Calculated properties

Within DFT (LDA), the tantalum nitride Ta₂N (R3̄m) is found to have a density of states within about 0.2 eV of the Fermi level of 0.592 states/eV per atom and a mean Fermi velocity of 4.325 10⁵ m/s.

Within DFT (LDA), MnSnN2 (P3m1) (-0.75% biaxial strain in the (0001) plane) is found to have a density of states within about 0.2 eV of the Fermi level of 0.496 states/eV per atom, a spin polarisation near the Fermi level of -35.80 % and a largest spin moment on one atom of 2.025 μB.

Within RPBE, the chromium nitride CrN (P6₃/mmc) is found to have a density of states within about 0.2 eV of the Fermi level of 0.775 states/eV per atom.

ordered Ta₁.₅Nb₁.₅C₂ (P3m1) (lattice parameters set to Hf₃Nb₃C₄ values) was studied in DFT-PBEsol (remark: doubtful: the average over energy may be far from the value at the Fermi level itself, and can even change the other way), where its density of states within about 0.2 eV of the Fermi level equals 0.682 states/eV per atom.

Zr2Si3C2Ge3 (R3m) was studied in DFT (LDA), where its density of states within about 0.2 eV of the Fermi level equals 0.573 states/eV per atom.

Within DFT (LDA), the yttrium titanium oxide Y₃TiO₆ (P6̄2m) (ε_biax = +2.25% in the (0001) plane) is found to have a density of states within about 0.2 eV of the Fermi level of 0.442 states/eV per atom, a spin polarisation near the Fermi level of 62.61 % and a largest spin moment on one atom of 0.624 μB.

Within DFT-r2SCAN, CsCl-type RhAl (5 GPa) is found to have a density of states within about 0.2 eV of the Fermi level of 0.229 states/eV per atom, a mean Fermi velocity of 6.324 10⁵ m/s and a melting point of 2934 K. When RhAl (Pm-3m) at ambient pressure is measured, the melting point is 2333 K (phase-diagram study by thermal analysis).

Within SCAN, the lanthanum titanium aluminum oxide LaTiAl₂O₆ (P3̄m1) is found to have a density of states within about 0.2 eV of the Fermi level of 0.340 states/eV per atom, a spin polarisation near the Fermi level of 100 % and a largest spin moment on one atom of 0.909 μB.

Within LAK, ordered Hf₀.₄Zr₀.₂Ti₀.₄N (Imm2) is found to have a density of states within about 0.2 eV of the Fermi level of 0.381 states/eV per atom.

the Fe-Pt-Ni compound FePtNi₆ (Fm3̄m) was studied in DFT-r2SCAN, where its density of states within about 0.2 eV of the Fermi level equals 0.690 states/eV per atom, its spin polarisation near the Fermi level equals -58.29 % and its largest spin moment on one atom equals 3.222 μB.

Within DFT-r2SCAN, ordered Ta₀.₄Nb₀.₆N (R3̄m) (20 GPa) is found to have a density of states within about 0.2 eV of the Fermi level of 0.407 states/eV per atom.

Ta₂VC₂Si (I4mm) was studied in PW91, where its density of states within about 0.2 eV of the Fermi level equals 0.396 states/eV per atom.

Ni3AuCu2Sn2 (Pm) was studied in DFT-r2SCAN, where its density of states within about 0.2 eV of the Fermi level equals 0.495 states/eV per atom.

A15 Mo₃Ga (ε_biax = +1% in the (001) plane) was studied in DFT (LDA), where its density of states within about 0.2 eV of the Fermi level equals 0.480 states/eV per atom.

Within DFT-PBEsol, TaNbCN (P4/mmm) (ε_biax = -1.2% in the (100) plane) is found to have a density of states within about 0.2 eV of the Fermi level of 0.391 states/eV per atom, a mean Fermi velocity of 8.650 10⁵ m/s, an energy relative to the unstrained cell of 6.561 meV/atom and a mean in-plane stress, positive in tension of -7.844 GPa.

Within DFT-PBEsol, FeSi-type CrSi (ε_biax = +1% in the (001) plane) is found to have a density of states within about 0.2 eV of the Fermi level of 1.077 states/eV per atom, an energy relative to the unstrained cell of 3.135 meV/atom and a mean in-plane stress, positive in tension of 4.410 GPa.

Within DFT (LDA), VTiSSe₃ (P3m1) is found to have a density of states within about 0.2 eV of the Fermi level of 0.444 states/eV per atom, a spin polarisation near the Fermi level of 16.69 % and a largest spin moment on one atom of 0.924 μB.

ordered ZnHf₀.₅Zr₀.₅O₃ (P4/mmm) was studied in r2SCAN+rVV10 (remark: doubtful), where its density of states within about 0.2 eV of the Fermi level equals 0.134 states/eV per atom.

Within WC, the hafnium titanium tungsten nitride HfTiWN₃ (P3m1) is found to have a density of states within about 0.2 eV of the Fermi level of 0.435 states/eV per atom.

Within DFT-PBE, L10 NiPt (P4/mmm) is found to have a density of states within about 0.2 eV of the Fermi level of 1.442 states/eV per atom, a spin polarisation near the Fermi level of -58.07 % and a largest spin moment on one atom of 0.791 μB. As measured, Ni0.5Pt0.5 (alloy, Fm-3m) has an ordered moment of 0.28 μB (for Ni, magnetic diffuse neutron scattering).

Fe3RhN (Pm-3m) (+1.6% biaxial strain in the (111) plane) was studied in WC, where its density of states within about 0.2 eV of the Fermi level equals 1.185 states/eV per atom, its spin polarisation near the Fermi level equals -9.19 % and its largest spin moment on one atom equals 2.140 μB.

InBSb2 (P3m1) (at 6 GPa) was studied in DFT-PBEsol, where its density of states within about 0.2 eV of the Fermi level equals 0.447 states/eV per atom and its mean Fermi velocity equals 7.760 10⁵ m/s.

Within DFT-PBE, the Ta-Ru-Co-Ti compound TaRuCoTi (P4mm) is found to have a density of states within about 0.2 eV of the Fermi level of 0.700 states/eV per atom, a mean Fermi velocity of 2.892 10⁵ m/s, a spin polarisation near the Fermi level of 28.87 %, a Drude plasma energy (mean over directions) of 4.149 eV, a Drude plasma energy (in the basal plane) of 4.263 eV and a resistivity times mean free path, ρλ (mean over directions) of 12.62 10⁻¹⁶ Ω m².

Within SCAN, the zinc tin sulfide ZnSnS₂ (P4mm) (remark: doubtful) is found to have a density of states within about 0.2 eV of the Fermi level of 0.109 states/eV per atom.

Within DFT-PBEsol, a 2D sheet of tantalum selenide TaSe₂ (lattice parameters set to MoSe₂ values) is found to have a density of states within about 0.2 eV of the Fermi level of 0.970 states/eV per atom.

Within r2SCAN+D3(BJ), VSnS2Se2 (P3m1) (+0.8% biaxial strain in the (0001) plane) is found to have a density of states within about 0.2 eV of the Fermi level of 0.339 states/eV per atom, a spin polarisation near the Fermi level of 77.70 %, a largest spin moment on one atom of 1.411 μB, an energy relative to the unstrained cell of 1.139 meV/atom and a mean in-plane stress, positive in tension of 1.047 GPa.

Ti₅CN₄ (I4/m) was studied in DFT-PBEsol, where its density of states within about 0.2 eV of the Fermi level equals 0.382 states/eV per atom.

the Mn-Co-Ni compound MnCoNi (P3m1) was studied in DFT-PBEsol, where its density of states within about 0.2 eV of the Fermi level equals 1.537 states/eV per atom, its mean Fermi velocity equals 2.561 10⁵ m/s, its spin polarisation near the Fermi level equals 3.43 % and its largest spin moment on one atom equals 0.759 μB.

Within DFT (LDA), ordered Ge₀.₅Si₂Sn₀.₅C₂ (P3m1) (ε_biax = +2% in the (101̄0) plane) is found to have a density of states within about 0.2 eV of the Fermi level of 0.120 states/eV per atom.

the Ca-Pt compound CaPt₅ (P6/mmm) was studied in PW91, where its density of states within about 0.2 eV of the Fermi level equals 0.577 states/eV per atom.

the Mn-Co compound MnCo₇ (P4/mmm) (ε_biax = -2% in the (110) plane) was studied in DFT-PBE, where its density of states within about 0.2 eV of the Fermi level equals 1.236 states/eV per atom, its spin polarisation near the Fermi level equals -64.65 %, its largest spin moment on one atom equals 2.907 μB, its energy relative to the unstrained cell equals 10.96 meV/atom and its mean in-plane stress, positive in tension equals -8.156 GPa.

Pt was studied in AM05, where its density of states within about 0.2 eV of the Fermi level equals 1.771 states/eV per atom, its mean Fermi velocity equals 4.342 10⁵ m/s, its Drude plasma energy (mean over directions) equals 8.950 eV and its resistivity times mean free path, ρλ (mean over directions) equals 3.427 10⁻¹⁶ Ω m². Experiment gives Pt (Fm-3m) a plasma energy of 6.6 eV (300 K, infrared Drude fit).